* SnSi2Ge3 (I-4m2), biaxial ε_∥ = +3%, (001) plane: PBE (remark: without LO-TO splitting) top zone-centre optical mode 356 cm⁻¹
* HfZr2N3 (I4/mmm): PET-MAD-S 1.6 (machine-learned potential) mean atomic volume 12.0 Å3/atom
* Cr8Ni12B6Sn3 (Fm-3m): PBE mean atomic volume 10.9 Å3/atom
* lead metastannate (PbSnO3) (Pm-3m), lattice fixed to that of BaSnO3: PBE lowest optical phonon frequency at Γ (imaginary shown as negative) -118.1 cm⁻¹, mean clamped-ion dielectric constant 6.511
* ZrHfSi2 (Pmmm): PBE mean atomic volume 18.0 Å3/atom
* cubic BAs (F-43m), -0.5% biaxial strain in the (001) plane: HSE06@PBE computed min. direct gap 4.034 eV [experiment: unstrained BAs (zinc blende, F-43m): smallest direct gap 4.12 eV (300 K, spectroscopic ellipsometry)]
* PtCu2Ti (F-43m): PBE DOS within ~0.2 eV of E_F 0.867 states/eV per atom, mean Fermi speed 3.342 10⁵ m/s
* indium monoantimonide (InSb): PBE estimated Vickers hardness (empirical correlation) 2.925 GPa, polycrystalline longitudinal sound velocity 3.417 km s⁻¹, v_t (polycrystal) 1.895 km s⁻¹, θ_D from elastic constants 189.6 K [experiment: Knoop hardness 2.2 GPa, longitudinal speed of sound 3.7 km/s, transverse speed of sound 1.91 km/s (293 K), Debye temperature 202 K]